{"compound": "MgCu₂O₄", "space_group": "I4₁/amd, no. 141", "method": "a photodiode's simulation (drift-diffusion, with HSE06's gap and AMSET on r2SCAN+U's bands)", "bandwidth-efficiency product (BEP) [GHz]": 0.00, "QE at 670 nm [%]": 0.00}
{"compound": "Bi₃Ba₇O₂", "space_group": "I4/mmm, no. 139", "method": "rev-vdW-DF2", "density ρ [g/cm³]": 6.44, "decomposition energy ΔE_d (compound minus competing phases) [meV/atom]": 12, "Fermi-level density of states [per eV per atom]": 0.39}
{"compound": "Cd₂MgTe₃", "space_group": "Imm2, no. 44", "system": "temperature: 300", "method": "r2SCAN+rVV10", "r2SCAN-BTE phonon thermal conductivity at 300 K, maximised over all directions [W/m·K]": 4.61, "average lattice thermal conductivity κ_L at 300 K without isotope scattering (Boltzmann transport equation, r2SCAN) [W/m·K]": 4.38, "τ_4ph⁻¹/τ_tot⁻¹ for heat-carrying modes (r2SCAN-BTE, T = 300 K) [%]": 26.7, "Λ_50 at 300 K (phonon BTE, r2SCAN) [nm]": 157.4, "lattice thermal conductivity along the a axis at 300 K from the Boltzmann transport equation with r2SCAN [W/m·K]": 4.03, "b-axis κ_l at T = 300 K obtained by solving the BTE with the r²SCAN functional [W/m·K]": 4.61}
{"compound": "hexagonal Li2O2", "space_group": "P63/mmc", "experiment": "volume 8.37 Å³/atom (diffraction)", "method": "r2SCAN meta-GGA", "volume per atom [Å³/atom]": 8.0}
{"compound": "Ba₃LiN", "space_group": "C2/m, no. 12", "method": "r2SCAN meta-GGA", "ΔH_f [eV per atom]": -0.39}
{"compound": "Al₂Tc₃", "space_group": "P4/nmm, no. 129", "method": "r2SCAN meta-GGA", "volume per atom [Å³/atom]": 13.9}
{"compound": "ZrSi₂", "space_group": "Fddd, no. 70", "method": "r2SCAN meta-GGA", "degree of current spin polarization (negative when minority-spin dominated) [%]": 0.00, "smallest principal plasma frequency [eV]": 5.29, "ħω_p (largest principal component) [eV]": 5.87, "ρ × λ [10⁻¹⁶ Ω m²]": 13.1, "resistivity–mean free path product along the most favorable axis [10⁻¹⁶ Ω m²]": 11.3, "ρλ along the worst axis [10⁻¹⁶ Ω m²]": 15.2}
{"compound": "ZnGeAsP", "space_group": "I2₁2₁2₁, no. 24", "method": "r2SCAN meta-GGA", "r2SCAN-BTE phonon thermal conductivity at 300 K, maximised over all directions [W/m·K]": 23.37}
{"compound": "Zr₅MgN₆", "space_group": "C2/m, no. 12", "method": "r2SCAN+rVV10, from the Fermi surface", "⟨ħω_p⟩ [eV]": 5.59}
{"compound": "ScSe(10-10) surface", "space_group": "P6₃/mmc, no. 194", "method": "r2SCAN meta-GGA", "vacuum work function [eV]": 3.59}
{"compound": "Na₃LuP₂O₈", "space_group": "C2/m, no. 12", "method": "r2SCAN0", "volume per atom [Å³/atom]": 12.1}
{"compound": "HfTiGe4", "space_group": "Amm2", "method": "r2SCAN meta-GGA", "net spin moment [μB per atom]": 0.00}
{"compound": "Ca5Si2N6", "space_group": "C2/m", "experiment": "volume 14.34 Å³/atom (293 K, diffraction)", "method": "r2SCAN meta-GGA", "volume per atom [Å³/atom]": 14.1}
{"compound": "tolovkite (IrSbS)", "space_group": "P2₁3, no. 198", "experiment": "density 10.5 g/cm³ (tolovkite, calculated from X-ray cell)", "method": "r2SCAN+D4", "density ρ [g/cm³]": 10.37, "decomposition energy ΔE_d (compound minus competing phases) [meV/atom]": -119}
{"compound": "InYTe₂", "space_group": "R-3m, no. 166", "method": "HSE06 hybrid DFT", "lattice contribution to the a-axis thermal conductivity at 300 K (HSE06 + BTE) [W/m·K]": 1.14, "HSE06-BTE κ_l ∥ b at 300 K [W/m·K]": 1.14, "κ_L,c (300 K, BTE, HSE06) [W/m·K]": 0.79, "κ-weighted median phonon MFP (HSE06, BTE, 300 K) [nm]": 7.4, "isotopically pure mean κ_L at 300 K (HSE06, BTE) [W/m·K]": 1.02, "relative contribution of four-phonon processes to the scattering of heat-carrying modes at 300 K, from the Boltzmann transport equation with HSE06 [%]": 22.7}
{"compound": "PdSiS₃(20-1) surface", "space_group": "C2/m, no. 12", "method": "r2SCAN meta-GGA", "surface energy per unit area [J m⁻²]": 0.04}
{"compound": "β-In₂CdSe₄", "space_group": "I-4, no. 82", "method": "HSE06+D3", "net spin moment [μB per atom]": 0.00}
{"compound": "Fe6Ga", "space_group": "R-3m", "method": "r2SCAN meta-GGA", "ΔH_f [eV per atom]": -0.07}
{"compound": "ordered Hg₀.₅Zn₀.₅Te₀.₅Se₀.₅", "space_group": "R3m, no. 160", "method": "r2SCAN+rVV10", "ΔH_f [eV per atom]": -0.41}
{"compound": "MnBrF", "space_group": "Pmmn, no. 59", "method": "r2SCAN meta-GGA", "density ρ [g/cm³]": 3.98, "decomposition energy ΔE_d (compound minus competing phases) [meV/atom]": 57, "cohesive energy E_c [eV per atom]": 3.82}
{"compound": "Na₃SbO₄", "space_group": "P2/c, no. 13", "method": "r2SCANh", "calculated VBM–CBM gap [eV]": 4.05}
{"compound": "SrLiAs", "space_group": "Pnma, no. 62", "method": "r2SCAN meta-GGA", "shear modulus μ [GPa]": 29, "Young's modulus [GPa]": 71}
{"compound": "SbSe₂(11-5) surface", "space_group": "C2/m, no. 12", "method": "r2SCAN+rVV10", "surface energy per unit area [J m⁻²]": 0.36}
{"compound": "CdSi2O5", "space_group": "Pbam", "method": "r2SCAN meta-GGA", "volume per atom [Å³/atom]": 9.5}
{"compound": "Rh2O3(II)-type Al₂O₃", "experiment": "Al2O3 (sapphire, R-3c): size of the birefringence 0.008 (single crystal, at 1053 nm), refractive index 1.762 (mean index)", "method": "r2SCAN with independent particles and HSE06's gap, at long wavelengths", "static birefringence Δn (IPA)": 0.003, "independent-particle refractive index in the long-wavelength limit": 1.74}
{"compound": "AlZr₂Ge", "space_group": "Amm2, no. 38", "method": "r2SCAN meta-GGA", "ΔH_f [eV per atom]": -0.78}
{"compound": "Be₁₃Ba", "space_group": "Fm-3c, no. 226", "method": "r2SCAN meta-GGA", "volume per atom [Å³/atom]": 10.7}
{"compound": "GaBa₃N₃", "space_group": "P6₃/m, no. 176", "method": "r2SCAN meta-GGA", "net spin moment [μB per atom]": 0.00}
{"compound": "TlAs(110) surface", "space_group": "F-43m, no. 216", "method": "r2SCAN meta-GGA", "surface energy per unit area [J m⁻²]": 0.38}
{"compound": "ZrY₂O₅", "space_group": "P2₁/c, no. 14", "method": "HSEsol", "calculated VBM–CBM gap [eV]": 5.56}
{"compound": "SrMg₂As₂O₈", "space_group": "R-3, no. 148", "method": "r2SCAN meta-GGA", "r2SCAN-BTE phonon thermal conductivity at 300 K, maximised over all directions [W/m·K]": 2.02}
{"compound": "TaTiO₄", "space_group": "I4₁md, no. 109", "method": "r2SCAN+U", "density ρ [g/cm³]": 7.09, "decomposition energy ΔE_d (compound minus competing phases) [meV/atom]": -46}